{"formula": "LaAsO4 (lanthanum arsenate)", "sg": "I41/amd", "xc": "MACE-MPA-0 (machine-learned potential)", "B0 [GPa]": 110}
{"formula": "Nb4CN4", "sg": "I4/m", "xc": "PET-OMat-S (machine-learned potential)", "B0 [GPa]": 221}
{"formula": "Zn2ScGa3O8", "sg": "R-3m", "xc": "MACE-MPA-0+D3(BJ) (machine-learned potential)", "B0 [GPa]": 173}
{"formula": "3C-gallium(III) phosphide", "xc": "GGA-PBEsol", "remark": "doubtful", "B0 [GPa]": 80, "measured": "bulk modulus 89.3 GPa"}
{"formula": "Ti2Zr2HfN5", "sg": "R-3m", "xc": "PET-MAD-S 1.6 (machine-learned potential)", "B0 [GPa]": 230}
{"formula": "SeS5", "sg": "C2", "xc": "PET-OMat-S+D3(BJ) (machine-learned potential)", "B0 [GPa]": 16}
{"formula": "In2TeSe", "sg": "P4/mmm", "xc": "r2SCAN meta-GGA", "B0 [GPa]": 50}
{"formula": "Cd6Te3SSe2", "sg": "Cm", "xc": "GGA-PBE", "B0 [GPa]": 40}
{"formula": "GaInPAs", "sg": "P3m1", "xc": "GFN1-xTB (tight binding)", "B0 [GPa]": 64}
{"formula": "Cu (copper)", "sg": "Fm-3m", "xc": "EAM (force field)", "B0 [GPa]": 139, "measured": "bulk modulus 139 GPa (fcc, synchrotron powder XRD under pressure)"}
{"formula": "InNaF4", "sg": "R-3m", "xc": "SevenNet-0 (machine-learned potential)", "B0 [GPa]": 58}
{"formula": "Pd4NiCo3", "sg": "R-3m", "xc": "EAM (force field)", "B0 [GPa]": 182}
{"formula": "Cd2RbCsF6", "sg": "Fm-3m", "xc": "revPBE+D3", "B0 [GPa]": 55}
{"formula": "HfGeSi4N8", "sg": "I-4", "xc": "PET-MAD-S 1.6 (machine-learned potential)", "B0 [GPa]": 227}
{"formula": "Ti2CaSrO6", "sg": "Fm-3m", "xc": "PET-OMat-S (machine-learned potential)", "B0 [GPa]": 170}
{"formula": "MgSiO3 (magnesium metasilicate)", "sg": "C2/m", "xc": "MACE-MPA-0 (machine-learned potential)", "B0 [GPa]": 170, "measured": "MgSiO3 (low-pressure clinoenstatite): bulk modulus 111.1 GPa (300 K, isothermal)"}